{"compound": "InAlN2", "space_group": "P3m1", "system": "+0.8% uniaxial strain along [1-100]", "method": "HSE", "calculated smallest direct gap [eV]": 2.070, "measured": "Al0.5In0.5N (alloy, wurtzite, P63mc): optical gap = 2.56 eV (film, sputtered on sapphire, degenerate n-type 10^20-10^21 cm-3, Burstein-Moss shifted)"}
{"compound": "2H-CuScO2", "space_group": "P63/mmc, #194", "method": "sX-LDA", "calculated smallest direct gap [eV]": 4.270, "measured": "CuScO2 (3-layer polytype, R-3m): optical gap = 3.88 eV (powder, UV-vis absorption spectra)"}
{"compound": "CuAlCl4 (cuprous tetrachloroaluminate)", "space_group": "I-4, #82", "method": "PBEsol0", "calculated smallest direct gap [eV]": 5.472, "measured": "CuAlCl4 (P-42c): optical gap = 4.39 eV (powder, diffuse reflectance)"}
{"compound": "In2O3 (diindium trioxide)", "space_group": "R-3, #148", "method": "HSE", "calculated smallest direct gap [eV]": 2.790, "measured": "In2O3 (Ia-3): band gap = 2.7 eV"}
{"compound": "NaScS2", "space_group": "R-3m, #166", "method": "HISS+SOC", "calculated smallest direct gap [eV]": 2.685}
{"compound": "AlCsTe2", "space_group": "Ama2, #40", "method": "RS-DDH", "calculated smallest direct gap [eV]": 3.749}
{"compound": "Ge2TiF8", "space_group": "C2/m, #12", "method": "DSH", "calculated smallest direct gap [eV]": 5.732}
{"compound": "Zn3MgSSe3", "space_group": "P3m1, #156", "method": "DD-RSH-CAM", "calculated smallest direct gap [eV]": 3.369}
{"compound": "Cs2RbCl3", "space_group": "P-3m1", "method": "WC", "calculated smallest direct gap [eV]": 4.878}
{"compound": "zinc-blende SiGe", "system": "at 1.5 GPa", "method": "GLLB-SC", "calculated smallest direct gap [eV]": 2.448}
{"compound": "Ga2Se3 (gallium sesquiselenide)", "space_group": "I41md, #109", "system": "-1.2% biaxial strain in the (001) plane", "method": "evGW0@r2SCAN", "calculated smallest direct gap [eV]": 3.339, "measured": "unstrained Ga2Se3 (α, sphalerite, F-43m): smallest direct gap = 2.1 eV"}
{"compound": "BiAuNaCs", "space_group": "Ama2, #40", "method": "GW (G₀W₀@r2SCAN)", "calculated smallest direct gap [eV]": 1.079}